Computed values

formula & space group & case & experiment & method & remark & net moment [μB per atom] \\
\hline
CaFeOS & P21, monoclinic & -1.2% equibiaxial strain in (100) & - & DFT (LDA) & - & 0.00 \\
Sc2CrMn2Fe & C2/m, monoclinic & - & - & DFT-PBEsol & doubtful & 0.28 \\
NbMoSeTe3 & P3m1, trigonal & - & - & rVV10 & doubtful: two programs disagree under rVV10 & 0.09 \\
CsNaMoCl6 & P312, trigonal & +1.2% equibiaxial strain in (0001) & - & DFT (LDA) & - & 0.22 \\
zincblende manganese(II) oxide & - & - & - & DFT-PBEsol & - & 2.44 \\
Ru2FePd5 & I4/mmm & - & - & WC & not the ground state & 0.46 \\
NiPd2Zn & Fm-3m, cubic & - & - & optB88-vdW & - & 0.14 \\
Cu2Ge3O8 & C2/m, monoclinic & - & - & revPBE0 & not the ground state & 0.15 \\
Cu2Si2S3O3 & Pmm2, orthorhombic & - & - & r²SCAN+SOC & - & 0.08 \\
WMnCrAl & F-43m, cubic & - & - & AM05+SOC & - & 0.49 \\
Pd4Ni & Immm, orthorhombic & - & - & rVV10 & - & 0.47 \\
MnPt8 & I4/mmm & +6.75% shear strain between [100] and [001] & - & DFT (LDA) & - & 0.47 \\
L12 CrNi3 & - & [001] axis strained uniaxially by -1% & - & AM05 & - & 0.53 \\
B2 MnPd & Pm-3m, cubic & -2.4% equibiaxial strain in (001) & - & hybrid DFT (HSE06) & not the ground state & 2.39 \\
Zr3FeZn2 & P4/mmm, tetragonal & - & - & hybrid DFT (HSE06) & - & 0.09 \\
FeCo2AlC & P4/mmm, tetragonal & +2% biaxial strain in (100), no Poisson relaxation & - & DFT (r2SCAN) & - & 0.83 \\
CoCu5 & P4/mmm & - & - & r²SCAN+rVV10 & - & 0.29 \\
TiIrCoAl & F-43m, cubic & at 8 GPa & - & WC & - & 0.25 \\
Co3In2B2 & Cmmm, orthorhombic & - & - & hybrid DFT (HSE06) & - & 0.49 \\
Ti2CuAl3 & R-3m & +2.25% biaxial strain in the (11-20) plane & - & DFT-PBEsol & - & 0.08 \\
FeCo2Ge & P4/mmm, tetragonal & - & FeCo2Ge (full-Heusler, Fm-3m): saturation moment per atom 1.385 μB & DFT-PBEsol & - & 1.32 \\
VPd6In & P4/mmm, tetragonal & - & - & DFT-PBEsol & - & 0.02 \\
MnCaSe2 & R-3m, rhombohedral & - & - & DFT (LDA) & not the ground state & 1.25 \\
YCo3B2 & P6/mmm, hexagonal & constrained to the ScCo3B2 lattice & - & WC & doubtful & 0.00 \\